HLE17 run on Mg2Ga3AlO8 (C2/m), neutral O vacancy (next to 1 Al, 2 Ga and 1 Mg), 28-atom cell finished: computed maximum gap around the Fermi energy = 2.196 eV, computed gap between the highest occupied and lowest unoccupied levels = 2.196 eV
r2SCAN+D3(BJ)-ATM run on CaYAgS3 (No. 12), Se replacing S (Se_S) (next to 4 Ag and 2 Y), sublattice concentration 1/18 (remark: doubtful: this method may have relaxed the cell to another structure than the given one) finished: computed maximum gap around the Fermi energy = 0.934 eV, computed gap between the highest occupied and lowest unoccupied levels = 0.934 eV
HISS run on Mg2ZrO4 (C2/m) finished: computed maximum gap around the Fermi energy = 6.448 eV, computed gap between the highest occupied and lowest unoccupied levels = 6.448 eV
PBEsol+U run on altaite (PbTe), W replacing Pb (W_Pb), sublattice concentration 1/16 (remark: doubtful: the moment doesn't fit the electron count, so bands are partly filled on this k-mesh) finished: computed maximum gap around the Fermi energy = 0.357 eV, computed gap between the highest occupied and lowest unoccupied levels = 0.000 eV; vs measured: undoped PbTe (Fm-3m): band gap = 0.29 eV (bulk)
r2SCAN run on MgMn2SnO6 (No. 146) finished: computed maximum gap around the Fermi energy = 0.897 eV, computed gap between the highest occupied and lowest unoccupied levels = 0.398 eV
PBEsol run on KCuBi2S4 (No. 4) finished: computed maximum gap around the Fermi energy = 0.589 eV, computed gap between the highest occupied and lowest unoccupied levels = 0.589 eV
TASK run on Pb4SnSe2Te3 (No. 8) finished: computed maximum gap around the Fermi energy = 1.375 eV, computed gap between the highest occupied and lowest unoccupied levels = 1.375 eV
AM05 run on Al8As7Sb (No. 8), neutral vacancy on the As sublattice (V_As) (site 1 of 7), 48-atom supercell finished: computed maximum gap around the Fermi energy = 0.326 eV, computed gap between the highest occupied and lowest unoccupied levels = 0.000 eV
PBEsol run on Ag2ZnCl4 (I-4), Se substituting for Cl, 3.12% Se finished: computed maximum gap around the Fermi energy = 1.602 eV, computed gap between the highest occupied and lowest unoccupied levels = 0.351 eV
HSE06+D3(BJ) run on In5GaSe6 (No. 156), neutral antisite Ga on the In sublattice (Ga_In) (site 4 of 5), 36-atom supercell finished: computed maximum gap around the Fermi energy = 1.086 eV, computed gap between the highest occupied and lowest unoccupied levels = 1.086 eV
HSE06 run on AgCu2PS4 (No. 31), Au replacing P (Au_P), sublattice concentration 1/4 finished: computed maximum gap around the Fermi energy = 1.593 eV, computed gap between the highest occupied and lowest unoccupied levels = 0.457 eV
DD-PBE0 run on Bi4Si3O12 (I-43d), Cu substituting for Si, 1 in 6 finished: computed maximum gap around the Fermi energy = 3.091 eV, computed gap between the highest occupied and lowest unoccupied levels = 0.000 eV, total spin magnetic moment of the cell = 1 μ_B, largest atomic spin magnetic moment = 0.104 μ_B; vs measured: undoped Bi4Si3O12 (I-43d): optical gap = 4.35 eV (single crystal, transmission cut-off wavelength)
BEEF-vdW run on 3R-CuAlO2 finished: computed maximum gap around the Fermi energy = 2.070 eV, computed gap between the highest occupied and lowest unoccupied levels = 2.070 eV
HSE06 run on MgTiO3 (P-1), neutral O vacancy (next to 2 Mg and 2 Ti), 30-atom cell finished: computed maximum gap around the Fermi energy = 3.285 eV, computed gap between the highest occupied and lowest unoccupied levels = 2.035 eV; vs measured: undoped MgTiO3 (R-3): band gap = 3.7 eV (298 K)
HSE06 run on Ta3NbO10 (No. 8) finished: computed maximum gap around the Fermi energy = 3.049 eV, computed gap between the highest occupied and lowest unoccupied levels = 3.049 eV
revM06 run on TlSnCl3 (No. 161) finished: computed maximum gap around the Fermi energy = 5.026 eV, computed gap between the highest occupied and lowest unoccupied levels = 5.026 eV
HSE06 run on K2ZnTe2 (C2/c), neutral Te vacancy, 30-atom cell finished: computed maximum gap around the Fermi energy = 2.084 eV, computed gap between the highest occupied and lowest unoccupied levels = 2.084 eV; vs measured: undoped K2ZnTe2 (Ibam): band gap = 3.0 eV (powder, optical)
HSE06 run on CsGdTe4 (No. 125) finished: computed maximum gap around the Fermi energy = 0.574 eV, computed gap between the highest occupied and lowest unoccupied levels = 0.574 eV, largest atomic spin magnetic moment = 7.100 μ_B
HSE06 run on K2Mg2AsBi (No. 99), Cu replacing Mg (Cu_Mg), sublattice concentration 1/8 finished: computed maximum gap around the Fermi energy = 0.803 eV, computed gap between the highest occupied and lowest unoccupied levels = 0.000 eV
HSE06 run on Pb3Sn3SSe5 (P3m1), neutral S interstitial, 36-atom cell finished: computed maximum gap around the Fermi energy = 0.723 eV, computed gap between the highest occupied and lowest unoccupied levels = 0.723 eV
HSE06 run on post-perovskite MgGeO3, Si replacing O (Si_O) (4-fold site), sublattice concentration 1/30 finished: computed maximum gap around the Fermi energy = 2.113 eV, computed gap between the highest occupied and lowest unoccupied levels = 2.113 eV; vs measured: undoped MgGeO3 (Pbca): optical gap = 5.68 eV (polycrystal, 295 K, diffuse reflectance)
HISS run on Rb2CoSe2 (No. 72), neutral native Co interstitial (Co_i), 30-atom supercell (remark: not the ground state) finished: computed maximum gap around the Fermi energy = 2.568 eV, computed gap between the highest occupied and lowest unoccupied levels = 2.568 eV, total spin magnetic moment of the cell = 19 μ_B, largest atomic spin magnetic moment = 2.642 μ_B
HSE06 run on Y3Sc5N8 (No. 12), neutral native Sc interstitial (Sc_i), 32-atom supercell finished: computed maximum gap around the Fermi energy = 1.263 eV, computed gap between the highest occupied and lowest unoccupied levels = 0.000 eV
HSE03 run on PbFAt, Sb replacing Pb (Sb_Pb) in a sheet, sublattice concentration 1/8 finished: computed maximum gap around the Fermi energy = 1.131 eV, computed gap between the highest occupied and lowest unoccupied levels = 1.131 eV, total spin magnetic moment of the cell = 1 μ_B, largest atomic spin magnetic moment = 0.567 μ_B
PBEsol run on Sc3GaAl2N6 (No. 8), O replacing N (O_N) (next to 3 Al and 1 Sc), 8.33% O doping finished: computed maximum gap around the Fermi energy = 1.605 eV, computed gap between the highest occupied and lowest unoccupied levels = 0.000 eV
HISS run on K4BaU3O12 (No. 229), Pu replacing U (Pu_U), sublattice concentration 1/6 (remark: doubtful) finished: computed maximum gap around the Fermi energy = 3.869 eV
r2SCANh+SOC run on In2Ga3As3Sb2 (Cm) finished: computed maximum gap around the Fermi energy = 0.266 eV, computed gap between the highest occupied and lowest unoccupied levels = 0.266 eV
HSE06 run on Sn2O3, Bi replacing Sn (Bi_Sn) (6-fold site) in a sheet, sublattice concentration 1/12 finished: computed maximum gap around the Fermi energy = 2.573 eV, computed gap between the highest occupied and lowest unoccupied levels = 0.435 eV, total spin magnetic moment of the cell = 1 μ_B, largest atomic spin magnetic moment = 0.112 μ_B
HSE06 run on LiSc2NbO6 (R3), neutral Sc vacancy (site 2 of 2), 40-atom cell finished: computed maximum gap around the Fermi energy = 2.725 eV, computed gap between the highest occupied and lowest unoccupied levels = 2.310 eV, total spin magnetic moment of the cell = 1 μ_B, largest atomic spin magnetic moment = 0.799 μ_B
PBEsol run on Rb4SSe (No. 166), Sr replacing Rb (Sr_Rb) (10-fold site), sublattice concentration 1/16 finished: computed maximum gap around the Fermi energy = 1.541 eV, computed gap between the highest occupied and lowest unoccupied levels = 0.000 eV
r2SCAN+rVV10 run on Ga3Al4N7 (No. 12), Pb replacing Al (Pb_Al) (site 2 of 2), sublattice concentration 1/16 finished: computed maximum gap around the Fermi energy = 1.774 eV, computed gap between the highest occupied and lowest unoccupied levels = 0.000 eV
LDA run on Na2YScSe4 (No. 10) finished: computed maximum gap around the Fermi energy = 1.430 eV, computed gap between the highest occupied and lowest unoccupied levels = 1.430 eV